Computed values

- hexagonal WRh3 in P63/mmc: HSEsol V/N 14 A^3/atom [observed: volume = 14.00 Å³/atom (diffraction)]
- monoclinic ordered SnS1.5Se0.5 in Cm: r²SCAN+D3(BJ) V/N 24 A^3/atom
- rhombohedral MnZrO3 in R3c: DFT (PBEsol) V/N 12 A^3/atom
- hexagonal NbSn2 in P6422: PET-MAD-S 1.6 (machine-learned potential) V/N 21 A^3/atom [observed: NbSn2 (Fddd): volume = 22.19 Å³/atom (diffraction)]
- orthorhombic V2MoC2 in Cmc21: DFT (PBEsol) V/N 10 A^3/atom
- LiC2N3 in Cmcm: PET-MAD-S 1.6+D3(BJ) (machine-learned potential) V/N 11 A^3/atom
- tetragonal ordered Mg0.5Cd0.5S in P4/mmm: HSE06 hybrid DFT V/N 19 A^3/atom
- LiCd2GaSe4 in I-42m: MACE-MPA-0+D3(BJ) (machine-learned potential) V/N 26 A^3/atom